The (100) surface of YCuOSe (P4/nmm) (9.6 Å film) was studied in hybrid DFT (HSE06), where its ⟨d_NN⟩ equals 2.283 Å, its film thickness measured between the outermost atomic centers equals 7.935 Å and its closest atom–atom distance equals 2.086 Å.

A (100) film of NbNi8 (about 11 Å thick ({110} on the underlying cubic axes), with Cu for the outermost Ni) was studied in DFT (PBEsol), where its mean density of states in a window of roughly ±0.2 eV centred on E_F equals 1.068 states/eV per atom, its spin polarisation near the Fermi level equals -11.18 % and its highest spin moment of any atom equals 0.114 μB.

A neutral Ar interstitial (Arᵢ) in Zr₃WN₆ (No. 36) (40-atom cell, from the pure elements) was studied in hybrid DFT (HSE06) (remark: doubtful: it includes the strain energy of another functional's geometry), where its E_form equals 8.24 eV.

A neutral Y vacancy (VY) in Y₂FeAl₄Ge₂ (No. 139) (36-atom cell) was studied in DFT (PBEsol), where its mean density of states in a window of roughly ±0.4 eV centred on E_F equals 0.459 states/eV per atom.

Within DFT (LDA), a neutral S vacancy (VS) in tin(II) sulfide (No. 11) (32-atom cell, Sn-rich) (remark: doubtful: it includes the strain energy of another functional's geometry) is found to have an E_form of 1.17 eV.

a NaSO₂Br(010) slab (No. 11) (11.0 Å film) was studied in DFT (PBEsol), where its surface energy σ equals 0.09 J/m².

Within EV93, the (101) surface of Pd3ZnIn2 (P4/mmm) (12.0 Å film) is found to have a mean density of states in a window of roughly ±0.2 eV centred on E_F of 0.378 states/eV per atom.

Within mBEEF, ordered Mg₀.₇₅Hg₀.₂₅Se (No. 215) is found to have a reciprocal of the direction-averaged inverse hole effective mass of 0.464 m0.

Ta replacing Ni (TaNi) in wolframite-type nickel molybdate (1 in 4) was studied in r2SCANh (remark: not the ground state; doubtful), where its calculated max. energy gap near E_F equals 1.212 eV, its calculated energy of the lowest unoccupied state relative to the highest occupied state equals 0.000 eV, its M_tot per cell equals 3 μB and its highest spin moment of any atom equals 1.656 μB. Experimentally, undoped NiMoO4 (P2/c) has a band gap of 1.7 eV (polycrystal, 295 K, optical reflectance edge).

P substituting for Si (site 6 of 9) in Sn2Si9C (P3m1) (1 in 27) was studied in hybrid DFT (HSE06), where its substitutional energy equals 0.54 eV.

Within r2SCAN+rVV10, PdPt₃Ge₂ (No. 26) is found to have a formation energy per atom of -0.43 eV per atom.

A neutral Pd vacancy (VPd) in Sc₄CoPd₂Zn (No. 166) (32-atom cell) was studied in DFT (r2SCAN), where its average outward displacement of the defect's nearest neighbors equals -0.025 Å and its displacement d_max of the most displaced host atom equals 0.151 Å.

Within r2SCAN+D3(BJ)-ATM, a freestanding sheet of SnTeS₄ (No. 10) (4 layers) is found to have a valence band maximum below the vacuum level of 6.12 eV.

Ga₆Te₂Se₃S (No. 8) was studied in r2SCAN+D3(BJ), where its mean interlayer spacing ⟨d⟩ equals 7.260 Å.

an Ag₃In(100) slab (No. 59) (7.1 Å film) was studied in PET-OMat-S (machine-learned potential), where its surface energy σ equals 0.61 J/m².

YbHg2 (P6/mmm) was studied in DFT (r2SCAN), where its lattice parameter a equals 4.914 Å, its unit-cell parameter c equals 3.474 Å, its crystallographic density D_x equals 13.12 g/cm3, its ⟨d_NN⟩ equals 3.001 Å and its closest atom–atom distance equals 2.837 Å.